First-principles data

Ni3Pb [Pm-3m, cubic], on the lattice of Pd3Pb by BLYP → max. atomic spin moment m_s 0.000 μB
Pb2Bi2S5 [P-3m1] by r2SCAN-L → electronic density of states near the Fermi level (within about 0.4 eV) 0.450 states/eV per atom
CuGa2LaPt4 [R-3m, rhombohedral] by vdW-DF2 → average volume per atom 19.6 A^3/atom
O6Pb2ScTa [P4/mmm, tetragonal], at 4 GPa by GGA-PBEsol (remark: doubtful) → orientationally averaged effective hole mass (harmonic average) 0.460 m₀
Co2Cu4Al [C2/m], -1% biaxial strain in the (001) plane by PET-OMat-S (machine-learned potential) → average volume per atom 11.6 A^3/atom
SiO2 [P1] by GLLB-SC → CBM effective mass 0.64 m₀ [measured: SiO2 (amorphous): electron mass = 0.5 m_e (film, tunnelling effective mass, thermally grown thin oxide, Fowler-Nordheim tunnelling)]
Al6GaP8Sc [P3m1, trigonal] by HSE → calculated smallest direct gap 2.744 eV, orientationally averaged effective hole mass (harmonic average) 0.439 m₀
FeZn6Ga6 [C2/m] by r²SCAN → mean bond length between the Fe site and its 12 nearest neighbours 2.641 Å
Pb3Zn2STe4 [R3m], at 6 GPa by r²SCAN → cell length a 4.147 Å, lattice parameter c 51.97 Å, ρ 8.332 g/cm3, ⟨d_NN⟩ 2.881 Å, shortest center-to-vertex distance in the Zn coordination polyhedron 2.723 Å, longest center-to-vertex distance in the Zn coordination polyhedron 2.846 Å
Co5Ga3 [Cmmm] by PET-OMat-S (machine-learned potential) → Voigt–Reuss–Hill shear modulus 61.75 GPa, Young's modulus E in the Hill approximation 165.5 GPa, Hill-averaged Poisson ratio 0.340, polycrystalline longitudinal sound velocity 5.349 km/s, aggregate shear-wave velocity V_S 2.634 km/s, elastic-constant Debye temperature T_D 387.3 K
Cl4Cs2F2Ti [C2/m, monoclinic] by r²SCAN (remark: doubtful) → CBM effective mass 3.10 m₀
GaMnPd2 [Fm-3m, cubic], on the lattice of Co2MnGa by WC → net spin moment 0.92 μB/atom
CoPd2Pt2 [I4/mmm, tetragonal] by GGA-PBEsol → average volume per atom 14.0 A^3/atom
Pb4SnS3Se2 [I4/mmm] by MACE-MPA-0 (machine-learned potential) → bulk modulus K 47 GPa
selenious anhydride [Pmc2_1, orthorhombic], +0.75% biaxial strain in the (100) plane by r2SCAN+D4 → calculated band gap 4.16 eV
Nb3PtRu4 [I4/mmm, tetragonal] by DFT-LDA → electronic density of states near the Fermi level (within about 0.2 eV) 0.705 states/eV per atom
Au6NiTa [P4/mmm, tetragonal] by PET-OMat-S (machine-learned potential) → Voigt–Reuss–Hill shear modulus 13.30 GPa, Young's modulus E in the Hill approximation 38.75 GPa, elastic constant C11 155.5 GPa, elastic constant C12 140.4 GPa, elastic constant C13 147.3 GPa, elastic constant C33 155.9 GPa
LaO2 [C2/m, monoclinic] by MS1 → formation energy per atom -3.11 eV/atom
AgAl3Ga3Sr [P4mm, tetragonal], -1.5% biaxial strain in the (100) plane by GGA-PBEsol → average volume per atom 19.6 A^3/atom
HfO5Y2 [Cmcm, orthorhombic], +2.4% biaxial strain in the (001) plane by GGA-PBEsol → average volume per atom 15.7 A^3/atom
H6MgSr2 [P-3m1, trigonal], +2% uniaxial strain along [11-20], other dimensions held by r²SCAN → strain energy 1.255 meV/atom, axial stress under uniaxial loading (tensile positive) 1.887 GPa
CsF6KRh [P3m1, trigonal], +4.5% shear strain between [0001] and [1-100] by OFR2 → net spin moment 0.11 μB/atom
TiNiSi-type CoMnSi, +1% uniaxial strain along [010] by r²SCAN → calculated band gap 0.00 eV
carbon dioxide [Pnma, orthorhombic], at 1 GPa by rev-vdW-DF2 → CBM effective mass 0.82 m₀
AlGaO7Zn4 [P6_3/mmc, hexagonal] by GGA-PBEsol → average volume per atom 10.9 A^3/atom
krypton [P6_3/mmc, hexagonal], +2% uniaxial strain along [1-100], other dimensions held by r2SCAN+D3(BJ) (remark: without LO-TO splitting) → ω_max(Γ) 48 cm⁻¹
magnesium orthostannate [C2/m, monoclinic], +0.75% uniaxial strain along [100] by r²SCAN → CBM effective mass 0.32 m₀
MnCo7 [Fm-3m], -0.5% biaxial strain in the (110) plane by PBEsol+DMFT → largest persistent d-electron local moment in the paramagnet 2.177 μB, maximum short-time (τ = 0) d-shell moment 2.811 μB
L10 iron platinum [P4/mmm, tetragonal], at 8 GPa by WC → electronic density of states near the Fermi level (within about 0.2 eV) 0.626 states/eV per atom, mean Fermi velocity ⟨v_F⟩ 5.075 10⁵ m/s, spin polarisation near the Fermi level -30.07 %, max. atomic spin moment m_s 2.769 μB, local orbital moment on the most magnetic species 0.076 μB [measured: FePt (P4/mmm): ordered moment = 2.8 μB (for Fe, by neutron diffraction, on a bulk sample)]
HfIrSi [P-62m], on the lattice of TiIrSi by DFT-LDA → electronic density of states near the Fermi level (within about 0.2 eV) 0.462 states/eV per atom
B2DyFe3 [P6/mmm, hexagonal] by r2SCAN-L (remark: doubtful: a reported test of magnetic order or of stability may not show what is said of it) → net spin moment 1.34 μB/atom
Hg5S2Te3 [I-4m2, tetragonal], +3.38% shear strain between [001] and [110] by r²SCAN → ⟨d_NN⟩ 2.667 Å, shortest center-to-vertex distance in the Te coordination polyhedron 2.791 Å, longest center-to-vertex distance in the Te coordination polyhedron 2.855 Å